Computed values

GGA-PBEsol predicts that thallium indium gallium selenide (Tl2InGaSe4) in I-42m, No. 121 (remark: doubtful: the gap is so narrow that the bands may be inverted) has a mean electron effective mass of 0.37 electron masses.
r2SCAN+rVV10 predicts that PtTe2 in P-3m1 (at 1.5 GPa) has a density of states within about 0.2 eV of the Fermi level of 0.383 states/eV per atom.
GGA-PBEsol predicts that Fe4Co3 intermetallic in R3, No. 146 has a net magnetic moment of 2.11 μB per atom.
GGA-PBE predicts that barium copper fluoride (BaCuF4) in Cmc21, No. 36 (under biaxial strain of +1.5% in the (001) plane) has a volume of 15.4 Å³ per atom. Experiment gives unstrained BaCuF4 (Cmc21) a volume of 14.46 Å³/atom (diffraction).
r²SCAN gives MnCoNi2 in Pmmm (-0.8% biaxial strain in the (001) plane) (remark: not the ground state) a density of states within about 0.2 eV of the Fermi level of 0.507 states/eV per atom, a mean Fermi velocity of 4.504 10⁵ m/s, a spin polarisation near the Fermi level of -47.90 % and a largest spin moment on one atom of 3.559 μB.
GGA-PBE gives tantalum(IV) selenide (TaSe2) in P63/mmc, No. 194 (under biaxial strain of +0.75% in the (0001) plane) a density of states within about 0.2 eV of the Fermi level of 0.818 states/eV per atom.
r2SCAN+rVV10 gives Ba3Fe2O5S in P4/mmm, No. 123 a net magnetic moment of 0.84 μB per atom.
HSE predicts that cubic lead(II) zirconate in Pm-3m, No. 221 has a computed band gap of 3.49 eV.
PET-OMat-S (machine-learned potential) gives ordered Sn0.25Si0.25Ge0.5 in P31m, No. 157 (under biaxial strain of +1.5% in the (0001) plane) an energy relative to the unstrained cell of 4.691 meV/atom and a mean in-plane stress, positive in tension of 1.860 GPa.
GGA-PBEsol predicts that MnPd intermetallic in Pm-3m, No. 221 (remark: not the ground state; doubtful) has a spin polarisation near the Fermi level of -45.92 %.
HSE gives potassium bismuth chromium oxide (KBiCrO3) in Imm2, No. 44 a largest spin moment on one atom of 2.575 μB.
GGA-PBE predicts that TiSiO4 in F-43m (remark: doubtful) has a formation energy of -2.84 eV per atom.
HSE gives ordered MoS1.5Se0.5 in P3m1, No. 156 a computed smallest direct gap of 1.846 eV.
PET-OMat-S (machine-learned potential) predicts that Cu6NBr3 in Fm-3m (remark: without LO-TO splitting) has a highest zone-center phonon frequency of 562 cm⁻¹.
GGA-PBE predicts that IrSn2 in Fm-3m (at 4 GPa) has a computed band gap of 0.00 eV. Experimentally, IrSn2 (Fm-3m) at ambient pressure has a band gap of 0 eV (a metal, no gap).
DFT-LDA gives a sheet of hafnium trisulphide (HfS3) an electron affinity of 5.14 eV.
PET-OMat-S (machine-learned potential) gives vanadium platinum silicide (V6PtSi) in Pm-3, No. 200 (-2.25% (001) biaxial strain, out-of-plane dimension fixed) a lowest optical phonon at the zone centre (negative if imaginary) of 137.8 cm⁻¹.
PET-OMat-S (machine-learned potential) gives zirconium orthogermanate (ZrGeO4) in Cmmm, No. 65 (P = 1.5 GPa) a volume of 11.4 Å³ per atom. Measurements on ZrGeO4 (I41/a) at ambient pressure find a volume of 10.41 Å³/atom (diffraction).
GFN1-xTB (tight binding) gives B2AsP in R3m, No. 160 a volume of 12.5 Å³ per atom.
optB86b-vdW predicts that lanthanum gallium scandium oxide (LaGaSc2O6) in R3, No. 146 (under biaxial strain of -3.6% in the (10-10) plane) has a computed smallest direct gap of 4.247 eV.
GGA-PBEsol gives half-Heusler YNiBi in F-43m, No. 216 (under biaxial strain of +1.5% in the (001) plane) an energy relative to the unstrained cell of 5.885 meV/atom and a mean in-plane stress, positive in tension of 2.893 GPa.
PET-OMat-S+D3(BJ) (machine-learned potential) predicts that Ga3InAs3Sb in Cm, No. 8 has a formation energy of -0.19 eV per atom.
GGA-PBE predicts that yttrium monoaluminate (YAlO3) in R32, No. 155 has a mean electron effective mass of 0.48 electron masses.
Tersoff (force field) gives GeSi6 in R3m, No. 160 (+2% (0001) biaxial strain, out-of-plane dimension fixed) an energy relative to the unstrained cell of 11.40 meV/atom and a mean in-plane stress, positive in tension of 4.309 GPa.
GGA-PBE gives NbMoN2 in P63/mmc (+2.4% uniaxial strain along [0001]) a lattice constant a of 2.874 Å, a lattice constant c of 11.86 Å, a density of 8.490 g/cm³, a mean distance to the nearest neighbour of 2.194 Å, a shortest distance from Mo to its first shell of neighbours of 2.161 Å and a longest distance from Mo to its first shell of neighbours of 2.161 Å.
SCAN predicts that mercury antimonide (HgSb3) in Pm-3m, No. 221 (keeping the HgBi3 lattice) has a computed band gap of 0.00 eV.
GGA-PBEsol gives a sheet of SnWSe4 a computed band gap of 0.00 eV.
WC predicts that GeSc4Te7 in P-3m1 has a mean electron effective mass of 0.59 electron masses.
PET-MAD-S 1.6 (machine-learned potential) predicts that tin carbide (Sn5C3) in P-43m, No. 215 has a formation energy of 0.94 eV per atom.
SevenNet-l3i5 (machine-learned potential) gives TaNb3S8 in P2/m a bulk modulus of 63 GPa.
MACE-MPA-0 (machine-learned potential) gives tungsten cobalt silicide (WCoSi) in P3112, No. 151 a formation energy of -0.14 eV per atom.
GGA-PBE gives WMoGe2Si2 in Amm2, No. 38 (under biaxial strain of +2% in the (001) plane) (remark: doubtful) a density of states within about 0.2 eV of the Fermi level of 0.144 states/eV per atom.